Calculated properties

In₄P₂AsSb [#82] was studied in HSE, where its computed largest energy gap near the Fermi level equals 0.791 eV and its computed energy gap between occupied and unoccupied states equals 0.791 eV.
Sr3ScCrO6 [R-3c] was studied in rSCAN (remark: not the ground state), where its computed largest energy gap near the Fermi level equals 2.319 eV and its computed energy gap between occupied and unoccupied states equals 2.319 eV.
Within HSE, NaCu₂H₂Se₂O₁₀ [#12] (remark: doubtful) is found to have a computed largest energy gap near the Fermi level of 1.678 eV.
Within TASK, KRhO₂ [#166] is found to have a computed largest energy gap near the Fermi level of 1.943 eV and a computed energy gap between occupied and unoccupied states of 1.943 eV.
As measured, GeS0.25Se0.75 (alloy, Pnma) has a band gap of 1.27 eV (nanostructure, diffuse reflectance). Ge4SSe3 [P21] was studied in LDA, where its computed largest energy gap near the Fermi level equals 0.868 eV and its computed energy gap between occupied and unoccupied states equals 0.868 eV.
When undoped Bi2Se2Te (alloy, R-3m) is measured, the band gap is 0.25 eV (ARPES at 10-80 K). Cl substituting for Te in skippenite (Bi2Se2Te) [R-3m] (14.3% Cl) was studied in HSE06+D3(BJ), where its computed largest energy gap near the Fermi level equals 0.896 eV and its computed energy gap between occupied and unoccupied states equals 0.000 eV.
A neutral vacancy on the S sublattice (V_S) (next to 2 Ba and 4 Sr) in ordered Ba₀.₂₅Sr₀.₇₅S [#65] (48-atom simulation cell) was studied in PBEsol+D3 (remark: doubtful), where its computed largest energy gap near the Fermi level equals 2.199 eV.
Within DD-PBE0, MgCdZn4S6 [R3m] is found to have a computed largest energy gap near the Fermi level of 3.075 eV and a computed energy gap between occupied and unoccupied states of 3.075 eV.
SnGe12Si3 [Pm] was studied in HSE, where its computed largest energy gap near the Fermi level equals 0.636 eV and its computed energy gap between occupied and unoccupied states equals 0.636 eV.
Within DD-r2SCANH, a neutral Rb vacancy (12-fold site) in Rb3CrH6 [Fm-3m] (40-atom cell) (remark: doubtful) is found to have a computed largest energy gap near the Fermi level of 2.439 eV.
Within GGA-PBEsol, a neutral vacancy on the Pb sublattice (V_Pb) (site 1 of 4) in Pb₆SeTe₅ [#47] (24-atom simulation cell) is found to have a computed largest energy gap near the Fermi level of 0.697 eV and a computed energy gap between occupied and unoccupied states of 0.000 eV.
As measured, GaS (3-layer polytype, R-3m) has a band gap of 2.55 eV (film, room-temperature photoluminescence). Within PBE0, gallium(II) sulfide [#166] is found to have a computed largest energy gap near the Fermi level of 3.116 eV and a computed energy gap between occupied and unoccupied states of 3.116 eV.
Measurements on AgAlGeSe4 (phase not stated) find an optical gap of 2.02 eV (298 K). AgAlGeSe₄ [#82] was studied in HSE, where its computed largest energy gap near the Fermi level equals 2.380 eV and its computed energy gap between occupied and unoccupied states equals 2.380 eV.
As measured, undoped SnS2 (P-3m1) has a band gap of 2.14 eV (300 K, optical absorption). Sn-site Ge (Ge_Sn) (site 1 of 2) in tin disulfide [#166] (substituted fraction x = 1/12) was studied in HSE, where its computed largest energy gap near the Fermi level equals 1.981 eV and its computed energy gap between occupied and unoccupied states equals 1.981 eV.
Within M06-SX, Ga₄Al₂AsSb₅ [#156] is found to have a computed largest energy gap near the Fermi level of 0.294 eV and a computed energy gap between occupied and unoccupied states of 0.294 eV.
Within GFN1-xTB (tight binding), P-site S (S_P) (site 2 of 5) in B₆P₅As [#8] (substituted fraction x = 1/10) (remark: doubtful: this method may have relaxed the cell to another structure than the given one) is found to have a computed largest energy gap near the Fermi level of 1.133 eV.
A neutral Zn vacancy (site 2 of 2) in Cd3HgZn2Te6 [Pm] (24-atom cell) was studied in WC, where its computed largest energy gap near the Fermi level equals 0.522 eV and its computed energy gap between occupied and unoccupied states equals 0.000 eV.
Within r²SCAN, Y substituting for Mg (3-fold site) in Mg3BN3 [P63/mmc] (1 in 24) is found to have a computed largest energy gap near the Fermi level of 1.398 eV and a computed energy gap between occupied and unoccupied states of 0.000 eV.
A neutral vacancy on the I sublattice (V_I) (site 2 of 2) in MoTlOI₄ [#1] (28-atom simulation cell) was studied in HISS (remark: not the ground state), where its computed largest energy gap near the Fermi level equals 1.473 eV, its computed energy gap between occupied and unoccupied states equals 1.473 eV, its total magnetization of the cell equals 5 μB and its largest local magnetic moment (spin contribution) equals 1.052 μB.
Within HSE06+D3(BJ), V₄O₉N [#1] (close dopant pair) is found to have a computed largest energy gap near the Fermi level of 2.796 eV, a computed energy gap between occupied and unoccupied states of 2.796 eV, a total magnetization of the cell of 2 μB and a largest local magnetic moment (spin contribution) of 1.344 μB.
Sb-site Bi (Bi_Sb) (next to 3 Ga and 1 In) in InGa₃PSb₃ [#38] (substituted fraction x = 1/12) was studied in GW (G0W0@HSE06), where its computed largest energy gap near the Fermi level equals 0.502 eV and its computed energy gap between occupied and unoccupied states equals 0.502 eV.
Hg2Zn5S6Se [Cm] was studied in LDA, where its computed largest energy gap near the Fermi level equals 0.570 eV and its computed energy gap between occupied and unoccupied states equals 0.570 eV.
Within vdW-DF-cx, In4Ga2AlP7 [Cm] is found to have a computed largest energy gap near the Fermi level of 1.172 eV and a computed energy gap between occupied and unoccupied states of 1.172 eV.
A sheet of HfZr2TiS8 was studied in HSE12, where its computed largest energy gap near the Fermi level equals 1.973 eV and its computed energy gap between occupied and unoccupied states equals 1.973 eV.